Simulation summary

Crystal & Symmetry & System & experimental value & Method & Remark & Result \\
\hline
Co3 Fe4 Ni1 & #123 & - & - & revPBE & doubtful: it includes the strain energy of another functional's geometry & ΔE$_f$ 0.0 eV per atom \\
Hg1 S1 Sn1 Te1 & #160 & - & - & PET-OMAD-S (machine-learned potential) & - & atomic volume 33 Å³/atom \\
InAlO3 & R32 & - & - & HSE06@PBE & - & theoretical direct gap E$_g$,dir 4.508 eV \\
Zn2TeS & P4/mmm & - & - & LDA & - & electronic DOS in a window of about ±0.2 eV centered on the Fermi energy 0.328 states/eV per atom; average band velocity magnitude at E$_F$ 5.669 10⁵ m/s \\
ZnSnSb2 & I-42d & - & band gap = 0.4 eV & optB88-vdW & - & theoretical bandgap energy 0.0 eV \\
Fe3 Sn2 Ti3 & #187 & - & - & MACE-MPA-0 (machine-learned potential) & - & compression modulus 91 GPa \\
LaRhSi3 & I4mm & +1.2% shear strain between [100] and [001] & - & PBE & - & electronic DOS in a window of about ±0.2 eV centered on the Fermi energy 0.354 states/eV per atom \\
Cu1 In1 S1 Se1 & #25 & -2.25% strain along the [100] axis, no transverse cell relaxation & unstrained Cu1 In1 S1 Se1 (alloy, I-42d): band gap = 1.2 eV & HSEsol & - & theoretical bandgap energy 0.9 eV \\
Ba1 Bi1 Pd2 Sb1 & #25 & ε$_{biax}$ = -2.4% in the (001) plane & - & PBE & - & atomic volume 26 Å³/atom \\
Ca1 Mg4 Y1 & #187 & ε$_{biax}$ = +1.6% in the (0001) plane & - & PET-OMat-S (machine-learned potential) & - & atomic volume 27 Å³/atom \\
PbGe9 & Imm2 & -4.5% uniaxial strain along [100] & - & PBE & - & atomic volume 25 Å³/atom \\
Co3 Fe3 Mn2 & #25 & - & - & PBE & doubtful & electronic DOS in a window of about ±0.2 eV centered on the Fermi energy 1.189 states/eV per atom; electron spin polarization in an energy window around E$_F$ 22.15 %; maximum local spin moment 1.515 μB \\
CuSnO2 & Pm & - & - & r2SCAN & - & electronic DOS in a window of about ±0.2 eV centered on the Fermi energy 0.261 states/eV per atom; average band velocity magnitude at E$_F$ 3.994 10⁵ m/s \\
Bi1 Ca6 N2 Sn1 & #225 & - & - & r2SCAN & - & atomic volume 23 Å³/atom \\
Cr2 K1 O3 Rb1 & #166 & at 3 gigapascals & - & HSE06 & - & magnetic moment per atom 1.1 μ_B/atom \\
Ni3 Sb1 & #166 & - & Ni3 Sb1 (δ, Pmmn): formation enthalpy = -75.3 kJ/mol & PBE & - & ΔE$_f$ 0.4 eV per atom \\
Cs3CoBr5 & I4/mcm & spins alternating (101) planes & - & PBEsol & - & maximum local spin moment 2.407 μB; relative energy (reference: run with ferromagnetic initial moments) -0.66 meV per Co atom \\
4H-SiC & P63mc & -1.6% biaxial strain in the (0001) plane & unstrained SiC (27-layer polytype, R3m): volume = 10.34 Å³/atom (diffraction) & SevenNet-0 (machine-learned potential) & - & atomic volume 10 Å³/atom \\
Mg1 O6 Sn5 & #156 & - & - & PBE & - & hole conductivity effective mass (directional harmonic mean) 2.419 m0 \\
Cu5 In1 & #187 & - & - & PBE+SOC & - & electronic DOS in a window of about ±0.2 eV centered on the Fermi energy 0.270 states/eV per atom \\
Co1 Mg1 O2 & #156 & - & - & vdW-DF-cx & not the ground state & maximum local spin moment 2.525 μB \\
Cs1 I3 Ni1 & #194 & - & optical gap = 1.47 eV (powder, diffuse reflectance) & PBE & - & theoretical direct gap E$_g$,dir 0.795 eV \\
Pb3 Sn1 Te4 & #123 & ε$_{biax}$ = +2.4% in the (001) plane & - & r2SCAN & - & theoretical direct gap E$_g$,dir 0.694 eV \\
Ru2Cu3 & R-3m & - & - & SevenNet-l3i5 (machine-learned potential) & - & ΔE$_f$ 0.1 eV per atom \\
Ga1 Pb3 & #194 & ε$_{biax}$ = +2% in the (0001) plane & - & MACE-MPA-0 (machine-learned potential) & - & atomic volume 30 Å³/atom \\
Hf1 N2 Ta1 & #187 & - & - & TPSS & - & electronic DOS in a window of about ±0.2 eV centered on the Fermi energy 0.329 states/eV per atom; average band velocity magnitude at E$_F$ 4.891 10⁵ m/s \\
Cr1 N4 Nb3 & #44 & ε$_{biax}$ = -0.5% in the (010) plane & - & RPBE & doubtful: it includes the strain energy of another functional's geometry & strain energy 7.844 meV/atom \\
lanthanum diantimonide & #64 & - & formation enthalpy = -276 kJ/mol, or -0.954 eV/atom (300 K, direct-reaction isoperibol calorimetry) & MACE-MPA-0 (machine-learned potential) & - & ΔE$_f$ -0.9 eV per atom \\
Co1 Cu6 Pt1 & #187 & - & - & PBEsol & - & electronic DOS in a window of about ±0.2 eV centered on the Fermi energy 0.843 states/eV per atom; electron spin polarization in an energy window around E$_F$ -61.20 %; maximum local spin moment 1.466 μB \\
D022 NbPd$_3$ & #139 & - & - & LAK & - & electronic DOS in a window of about ±0.2 eV centered on the Fermi energy 0.500 states/eV per atom; average band velocity magnitude at E$_F$ 4.453 10⁵ m/s \\
Hg1 Mg2 Se1 Te2 & #156 & at the lattice parameters of Cd$_2$HgSeTe$_2$ & - & HSEsol & - & theoretical direct gap E$_g$,dir 1.246 eV \\
In1 Sc1 Sn2 & #225 & - & - & PBEsol & - & electronic DOS in a window of about ±0.2 eV centered on the Fermi energy 1.066 states/eV per atom \\